{"compound": "lithium metathiogermanate", "space_group": "Cc, monoclinic", "method": "HSE06", "calculated min. direct gap [eV]": 3.471}
{"compound": "Na3As-type sodium antimonide", "system": "1 GPa", "measured": "Na3Sb (hexagonal, P63/mmc): band gap 1.1 eV (n-type photocathode)", "method": "HSE06@PBE", "calculated min. direct gap [eV]": 1.162}
{"compound": "Na2PdC2", "space_group": "P-3m1, trigonal", "measured": "smallest direct gap 2.09 eV (powder, diffuse reflectance)", "method": "HSE06", "calculated min. direct gap [eV]": 1.611}
{"compound": "PZO", "space_group": "Amm2, orthorhombic", "system": "biaxial ε_∥ = +3%, (100) plane", "method": "HSE06@PBE", "calculated min. direct gap [eV]": 4.030}
{"compound": "GeSiO4", "space_group": "Cmmm", "system": "+3% uniaxial strain along [010]", "method": "HSE06", "calculated min. direct gap [eV]": 4.408}
{"compound": "GaVC2", "space_group": "P63mc, hexagonal", "method": "rSCAN", "calculated min. direct gap [eV]": 1.073}
{"compound": "SnSi7C8", "space_group": "Pm", "system": "+6.75% shear strain between [010] and [001]", "method": "GFN1-xTB (tight binding)", "calculated min. direct gap [eV]": 2.104}
{"compound": "In2GaAlP4", "space_group": "Pmm2, orthorhombic", "method": "r²SCAN0", "calculated min. direct gap [eV]": 2.945}
{"compound": "PbZrO2Br2", "space_group": "P4mm, tetragonal", "method": "LDA", "calculated min. direct gap [eV]": 2.059}
{"compound": "TiSiC2", "space_group": "P63mc, hexagonal", "system": "in the unit cell of HfSiC2", "method": "PBE0", "calculated min. direct gap [eV]": 2.726}
{"compound": "B2NP", "space_group": "P-6m2", "method": "HSE06@PBE", "calculated min. direct gap [eV]": 0.682}
{"compound": "InGaSSe", "system": "ultrathin sheet, -0.5% in-plane biaxial strain", "method": "r2SCAN", "calculated min. direct gap [eV]": 2.320}
{"compound": "indium(I) iodide", "space_group": "Cmcm, orthorhombic", "method": "GW (G0W0 from PBEsol)", "calculated min. direct gap [eV]": 1.890}
{"compound": "In8Te3Se3S2", "space_group": "Pm, monoclinic", "method": "HSE06@PBE", "calculated min. direct gap [eV]": 0.901}
{"compound": "bismuth arsenide", "space_group": "R3m, rhombohedral", "system": "in the unit cell of BiSb", "method": "r2SCAN", "calculated min. direct gap [eV]": 0.417}
{"compound": "SiGe", "space_group": "Pm, monoclinic", "system": "uniaxial strain ∥ [010]: +1.6%, transverse dimensions constant", "method": "HSE06@PBE", "calculated min. direct gap [eV]": 0.694}
{"compound": "BaSrZrTiO6", "space_group": "Pmm2, orthorhombic", "system": "uniaxial strain ∥ [001]: -2.4%, transverse dimensions constant", "method": "HSE06", "calculated min. direct gap [eV]": 3.919}
{"compound": "NaBiO2", "space_group": "P4mm, tetragonal", "system": "5 GPa", "method": "PBE", "calculated min. direct gap [eV]": 1.117}
{"compound": "boron nitride", "space_group": "P-6m2, hexagonal", "measured": "BN (hexagonal (layered), P63/mmc): smallest direct gap 6.42 eV (film, 300 K, photocurrent excitation spectroscopy)", "method": "HSE06", "calculated min. direct gap [eV]": 5.800}
{"compound": "B3 aluminum antimonide", "measured": "smallest direct gap 2.2 eV (zincblende, 300 K)", "method": "HSE06", "calculated min. direct gap [eV]": 2.295}
{"compound": "MgZnO2", "space_group": "P3m1, trigonal", "system": "biaxial ε_∥ = +2%, (10-10) plane", "measured": "MgZnO2 (alloy, P63mc): band gap 4.5 eV (film)", "method": "HSE06@PBE", "calculated min. direct gap [eV]": 3.301}
{"compound": "WMo2S6", "space_group": "Cm", "system": "+0.75% uniaxial strain along [010]", "method": "optB88-vdW", "calculated min. direct gap [eV]": 1.316}
{"compound": "CdZn3Se4", "space_group": "P3m1", "system": "on the lattice of CdZn3S4", "measured": "CdZn3Se4 (alloy, F-43m): band gap 2.46 eV (film, 15 K, photoluminescence)", "method": "HSE06@PBE", "calculated min. direct gap [eV]": 2.140}
{"compound": "LuGa2AlO6", "space_group": "R3, rhombohedral", "method": "r²SCAN+rVV10", "calculated min. direct gap [eV]": 4.114}